Simulation summary

Calculations on WO3 in Cmcm, #63 with DFT (r2SCAN) yield an atomic volume of 14.0 A^3/atom. Experiment gives WO3 (P21/c) a volume of 13.24 Å³/atom (diffraction).